Simulation summary

Zr₂N₂O [C2/m, #12] (biaxially strained by +3% in the (100) plane) was studied in r²SCAN, where its first-shell O bond distance (max.) equals 2.496 Å and its out-of-plane strain normal to (100) equals -3.527 %.
Within r²SCAN, AgV₂O₆ [P1̄, #2] (at a pressure of 4 GPa) is found to have a magnetic moment of 0.0 μB/atom.
Within GAM, Al₇Co₅ [Amm2, #38] (+4.5% shear deformation between [100] and [010]) is found to have a mean density of states in a window of roughly ±0.4 eV centred on EF of 0.851 states/eV per atom, a spin polarization near the Fermi level of -44.24 % and a maximum local spin moment of 1.205 μB.
Cu₅Mn₃ [P2/m, #10] (at the lattice parameters of Mn₃Pd₅) was studied in GGA-PBEsol, where its calculated Eg equals 0.0 eV.
Cu₃PSSe₃ [Cm, #8] was studied in MN15 (remark: doubtful), where its calculated Eg equals 3.5 eV.
Pt₁₄CrNb [P1̄, #2] was studied in GGA-PBEsol, where its magnetic moment equals 0.1 μB/atom.
Within LDA+U, Sr2UMgO6 [Fm-3m] is found to have a mean atomic volume of 13 Å³/atom.
Au3Ni5 [I-4m2] (no spin) was studied in GGA-PBEsol, where its mean density of states in a window of roughly ±0.4 eV centred on EF equals 1.969 states/eV per atom and its total energy relative to the FM-initialised calculation equals 24.35 meV per Ni atom.
Within LDA, tetragonal NbYO₄ is found to have a calculated Eg of 3.9 eV. As measured, NbYO4 (monoclinic fergusonite, C2/c) has a band gap of 4.55 eV (powder, UV-vis diffuse reflectance).
Within SevenNet-l3i5 (machine-learned potential), Al₄Cu₂NiRh [Immm, #71] is found to have a mean atomic volume of 13 Å³/atom.
GeSi₁₃ [Cm, #8] (+1.6% [010] uniaxial strain) was studied in GGA-PBEsol, where its mean atomic volume equals 20 Å³/atom.
CeTeF [P63/mmc] was studied in r²SCAN, where its mean atomic volume equals 23 Å³/atom.
MoIr3 [Cmcm] was studied in SevenNet-l3i5 (machine-learned potential), where its ΔEf equals -0.4 eV atom⁻¹.
ZrV2N [P4/nmm] was studied in GGA-PBEsol, where its mean atomic volume equals 13 Å³/atom.
Within r²SCAN, Gd2Pd6In [P-3m1] is found to have a ΔEf of -0.7 eV atom⁻¹.
ReTiS₄ [P3̄m1, #164] was studied in rev-vdW-DF2, where its mean atomic volume equals 18 Å³/atom.
WZr₂Si₂ [P4/mbm, #127] (biaxially strained by +1.6% in the (001) plane) was studied in GGA-PBEsol, where its mean density of states in a window of roughly ±0.2 eV centred on EF equals 0.332 states/eV per atom, its E(ε) − E(0) equals 8.919 meV atom⁻¹ and its ⟨σ∥⟩ (tension positive) equals 5.402 GPa.
Within HSE, Al4Te3S3 [Cm] is found to have a unit-cell parameter a of 12.46 Å, a lattice constant b of 7.292 Å, a lattice constant c of 7.242 Å, a crystal density of 3.473 g cm⁻³, an average nearest-neighbor distance of 2.379 Å and a cell angle beta (conventional cell) of 121.5 degrees.
Within HSE, Hf₂CSb [P6₃/mmc, #194] is found to have a mean atomic volume of 17 Å³/atom.
Zr4Ir2Co [R-3m] (+1% biaxial strain in the (0001) plane) was studied in PET-OMat-S (machine-learned potential), where its mean atomic volume equals 19 Å³/atom.
Within vdW-DF-C09, InC₄S₂F₂ [P1̄, #2] (remark: doubtful: it includes the strain energy of another functional's geometry) is found to have a ΔEf of -0.3 eV atom⁻¹.
Within GGA-PBEsol, CuCsBr₃ [I4/mmm, #139] is found to have a mean atomic volume of 29 Å³/atom. When CuCsBr3 (C2221) is measured, the volume is 30.98 Å³/atom (diffraction).
SnMgSeTe [P63mc] was studied in GLLB-SC, where its calculated Eg equals 1.5 eV.
InBi₃S₆ [R3m, #160] was studied in r2SCAN+D3(BJ), where its hole effective mass (harmonic mean over directions) equals 0.945 m_0.